When the Al5Pd2Zr(100) surface [No. 139] (t_film = 10.2 Å) is calculated with hybrid DFT (HSE06), the computed bandgap is 0.00 eV. We ran hybrid DFT (HSE06) on stannite-type HgCu2GeS4 and found that its computed bandgap is 1.13 eV. Experiment gives HgCu2GeS4 (high-temperature orthorhombic, Pmn21) a band gap of 1.6 eV. When the HfTiCrN3(11-20) surface [No. 156] (t_film = 4.6 Å) is calculated with HSE03 (remark: not the ground state), the computed bandgap is 0.00 eV. We ran DFT (LDA) on Al3Ni2Ce2Si5 [No. 8] and found that its computed bandgap is 0.00 eV. We ran hybrid DFT (HSE06) on Sn2Pd2Y [No. 129] and found that its computed bandgap is 0.00 eV. When the (101) surface of Y2Au2Sn [P42/mnm] (10.7 Å film) is calculated with HSE03, the computed bandgap is 0.00 eV. We ran hybrid DFT (HSE06) on A15 V3As and found that its computed bandgap is 0.00 eV. As measured, it has a band gap of 0 eV (A15, a metal, no gap). When the HfYSb(001) surface [No. 129] (t_film = 8.1 Å) is calculated with hybrid DFT (HSE06), the computed bandgap is 0.00 eV. We ran HISS on the Co3Ru(11-20) surface [No. 187] (t_film = 3.8 Å) and found that its computed bandgap is 0.00 eV. When the (110) surface of TiIrZn2 [F-43m] (6.5 Å film) is calculated with optPBE-vdW, the computed bandgap is 0.00 eV. When the (100) surface of PbTi2O5 [Pmmn] (9.3 Å film) is calculated with DFT (r2SCAN), the computed bandgap is 2.90 eV. We ran DFT-PBEsol on Zn2CoMn [No. 47] and found that its computed bandgap is 0.00 eV. We ran DFT-PBEsol on a slab cut parallel to the (110) plane of PtSc (≈14-Å-thick layer) and found that its computed bandgap is 0.00 eV. We ran hybrid DFT (HSE06) on ZnPtSrBa [No. 160] and found that its computed bandgap is 0.00 eV. We ran MS2 on CsInBr3 [P-1] and found that its computed bandgap is 3.03 eV. We ran HSEsol on LaBaSb [No. 139] and found that its computed bandgap is 0.00 eV. We ran WC on the fcc silver(311) surface (t_film = 15.9 Å) and found that its computed bandgap is 0.00 eV. When bulk Ag (Fm-3m) is measured, the band gap is 0 eV (a metal, no gap). When LaPdAg2In4 [R-3m] is calculated with hybrid DFT (HSE06), the computed bandgap is 0.00 eV. When the Y2La2Ge2O(100) surface [No. 139] (t_film = 6.8 Å) is calculated with HISS, the computed bandgap is 0.00 eV. When Sr5N2SeS [No. 8] is calculated with hybrid DFT (HSE06), the computed bandgap is 1.59 eV. When the Rh4TiMg3(10-10) surface [No. 166] (t_film = 5.0 Å) is calculated with DFT-PBEsol, the computed bandgap is 0.00 eV. We ran hybrid DFT (HSE06) on the CuRuMo2(110) surface [No. 99] (t_film = 6.7 Å) and found that its computed bandgap is 0.00 eV. When the (010) surface of Ag2H2F5 [Immm] (9.6 Å film) is calculated with r2SCAN+SOC, the computed bandgap is 0.00 eV. When the (010) surface of Na2Cu2CrTe4 [C2/m] (7.9 Å film) is calculated with hybrid DFT (HSE06), the computed bandgap is 0.00 eV.